First-principles data

[PBEsol+D3(BJ)] CF₅NS₂ (P-1): calculated band gap = 3.4 eV
[GW (G0W0@HSE06)] NiAg₂Mn₂O₆ (nickel silver manganese oxide) (R3), at p = 4 GPa: calculated band gap = 3.4 eV
[WC] cubic SnTiO₃ (Pm-3m), relaxed from Pm-3m: calculated band gap = 1.0 eV [experiment: SnTiO3 (R-3): band gap 1.82 eV (powder, diffuse reflectance)]
[DFT (PBEsol)] Cu₂MnHfS₄ (copper manganese hafnium sulfide) (I-42m), +2% biaxial strain in (010), no Poisson relaxation: calculated band gap = 1.1 eV
[DSH] InGaAl₄Se₆ (indium gallium aluminum selenide) (Cm), [010]–[001] shear strain: +3.38%: calculated band gap = 2.8 eV
[HLE16] H₄FeO₂Br₂ (C2/m): calculated band gap = 0.0 eV
[N12-SX] Na₂Cd₂PSb (R3m): calculated band gap = 0.2 eV
[hybrid DFT (HSE06)] InAlAsSb (Pmmn): calculated band gap = 0.0 eV
[HSE06+D3] C₂F₃N (Cmc2₁), at p = 3 GPa: calculated band gap = 8.7 eV
[vdW-DF3-opt2] Zn4S3Te (Pm): calculated band gap = 0.7 eV
[HSEsol] C₄H₆N₄O₃Te₂ (P-1): calculated band gap = 3.4 eV
[hybrid DFT (HSE06)] IrInS₄ (iridium indium sulfide) (P2/m): calculated band gap = 1.2 eV
[rMGGAC] Na₂Mg₂AsP (P-4m2): calculated band gap = 2.3 eV
[DFT (r2SCAN)] Cd₂Hg₃ZnS₆ (cadmium mercury zinc sulfide) (Cm), at p = 4 GPa: calculated band gap = 0.7 eV
[hybrid DFT (HSE06)] Y₆WO₁₂ (yttrium tungsten oxide) (R-3), uniaxially strained by -1% along [0001]: calculated band gap = 4.6 eV
[hybrid DFT (HSE06)] B₄PAsSb₂ (Pmm2): calculated band gap = 0.9 eV